Within GGA-PBE, Cr2VC2 in No. 63 is found to have a largest spin moment on one atom of 0.000 μB. Within GGA-PBE, Fe3SSe2 in No. 187 is found to have a density of states within about 0.4 eV of the Fermi level of 1.125 states/eV per atom, a spin polarisation near the Fermi level of -42.35 % and a largest spin moment on one atom of 2.649 μB. Experimentally, CdS (F-43m) has a volume of 24.81 Å³/atom (diffraction). Within AM05, rock-salt CdS in Fm-3m is found to have a volume of 19.9 Å³ per atom. Hf4Ti2C3N3 in No. 6 was studied in GGA-PBE, where its shortest distance from C to its first shell of neighbours equals 2.148 Å and its longest distance from C to its first shell of neighbours equals 2.297 Å. CdAlS2F in P4/mmm was studied in GGA-PBEsol, where its formation energy equals -1.24 eV per atom. Within GGA-PBE, perovskite TlMnF3 (+1.5% uniaxial strain along [001]) is found to have a magnetic moment of 0.00 μB per atom. W2IrPt in No. 25 was studied in GGA-PBEsol, where its density of states within about 0.2 eV of the Fermi level equals 0.475 states/eV per atom and its mean Fermi velocity equals 5.514 10⁵ m/s. Within HSE06@PBE, Ga5AlAs6 in No. 156 (+2.4% biaxial strain in the (0001) plane) is found to have a calculated band gap of 0.81 eV. Within r²SCAN+D3(BJ), Sn2ZnO3 in No. 129 (at 2 GPa) is found to have a change in volume of -4.166 %. Experimentally, ScPt (Pm-3m) has a volume of 17.45 Å³/atom (diffraction). CsCl-type ScPt was studied in rev-vdW-DF2, where its volume equals 17.6 Å³ per atom. Co2NiFe in No. 139 was studied in PET-OMat-S (machine-learned potential), where its elastic constant C44 equals 126.1 GPa, its Poisson's ratio (Hill average) equals 0.290, its longitudinal speed of sound in a polycrystal equals 5.680 km/s, its transverse speed of sound in a polycrystal equals 3.090 km/s and its elastic Debye temperature equals 460.7 K. Within r²SCAN+rVV10, AuGaTe2 in No. 164 is found to have a calculated band gap of 0.00 eV. Within PET-OMAD-S (machine-learned potential), InBP2 in No. 160 (+2.4% biaxial strain in the (0001) plane) is found to have an energy relative to the unstrained cell of 9.010 meV/atom and a mean in-plane stress, positive in tension of 3.277 GPa. CoZnO2 in No. 156 was studied in GGA-PBEsol, where its magnetic moment equals 0.72 μB per atom. ferroelectric LiTaO3 in No. 161 (-1.2% biaxial strain in the (0001) plane) was studied in GGA-PBEsol, where its lowest optical phonon at the zone centre (negative if imaginary) equals 141.6 cm⁻¹. Experimentally, BN (F-43m) has a = 3.62 Å (cubic) and a density of 3.4 g/cm³ (zincblende, technical-grade ceramic, approximate guide value). Within GGA-PBEsol, BN in No. 216 is found to have a lattice constant a of 3.608 Å, a density of 3.510 g/cm³ and a mean distance to the nearest neighbour of 1.562 Å. ordered WS1.25Se0.75 in No. 8 (Cm order with 35% unlike pairs) was studied in DFT-LDA (remark: doubtful: it includes the strain energy of another functional's geometry), where its formation energy equals -0.85 eV per atom. Experimentally, CuWO4 (P-1) has an ordered moment of 0.67 μB (for Cu). Within DFT-LDA, triclinic CuWO4 (remark: doubtful) is found to have a largest spin moment on one atom of 0.000 μB. Within GGA-PBE, ordered Mg0.5Cd0.25Zn0.25Se in No. 6 is found to have a calculated band gap of 1.49 eV. Within MACE-MPA-0 (machine-learned potential), ordered AlP0.5Sb0.5 in No. 160 (-0.5% biaxial strain in the (0001) plane) is found to have a lowest optical phonon at the zone centre (negative if imaginary) of 76.42 cm⁻¹. Within GGA-PBEsol, ordered In0.5Ga0.5AlS3 in No. 6 is found to have a density of 3.147 g/cm³, a mean distance to the nearest neighbour of 2.258 Å, a lattice constant a of 5.806 Å, a lattice constant b of 3.661 Å, a lattice constant c of 10.70 Å and a β of the conventional cell of 90.30 °. Within GGA-PBE, ordered W0.5Mo0.5O3 in No. 4 (-0.75% uniaxial strain along [010]) is found to have a calculated smallest direct gap of 1.507 eV. rhombohedral BiFeO3 (+0.75% biaxial strain in the (0001) plane) was studied in HSE06 hybrid DFT, where its calculated band gap equals 3.28 eV. ordered In0.625Al0.375N in No. 156 was studied in PET-OMat-S (machine-learned potential), where its volume equals 14.0 Å³ per atom. Experiment gives unstrained ZnSe (wurtzite, P63mc) a band gap of 2.8 eV (300 K, direct). wurtzite ZnSe in P63mc (+2% biaxial strain in the (0001) plane, other dimensions held) was studied in HSE06@PBE, where its calculated smallest direct gap equals 1.986 eV. AsTaF8 in Cmmm was studied in PBE+D3(BJ), where its density equals 4.454 g/cm³, its mean distance to the nearest neighbour equals 1.905 Å, its lattice constant a equals 5.975 Å, its lattice constant b equals 7.462 Å, its lattice constant c equals 6.821 Å and its mean distance from the As site to its 2 nearest neighbours equals 1.850 Å. Within GGA-PBE, ordered Sc0.75In0.25N in No. 12 is found to have a hole mass (harmonic mean over directions) of 0.572 m_e. Within r²SCAN+rVV10, Al2SeS in R3m (+2.4% biaxial strain in the (0001) plane) is found to have a calculated band gap of 1.42 eV. Pt3PdGeSi3 in No. 6 (+3% biaxial strain in the (010) plane, other dimensions held) was studied in PET-OMAD-S (machine-learned potential), where its energy relative to the unstrained cell equals 28.79 meV/atom and its mean in-plane stress, positive in tension equals 9.452 GPa. Hf3AlC2 MAX phase in P63/mmc was studied in MACE-MPA-0 (machine-learned potential) (remark: without LO-TO splitting), where its highest zone-center phonon equals 576 cm⁻¹. Mn2S3 in R-3c was studied in rSCAN (remark: not the ground state; doubtful), where its density of states within about 0.2 eV of the Fermi level equals 0.350 states/eV per atom and its spin polarisation near the Fermi level equals 100 %. Ag2Ga3 in No. 164 was studied in MACE-MPA-0 (machine-learned potential) (remark: without LO-TO splitting), where its highest zone-center phonon equals 153 cm⁻¹.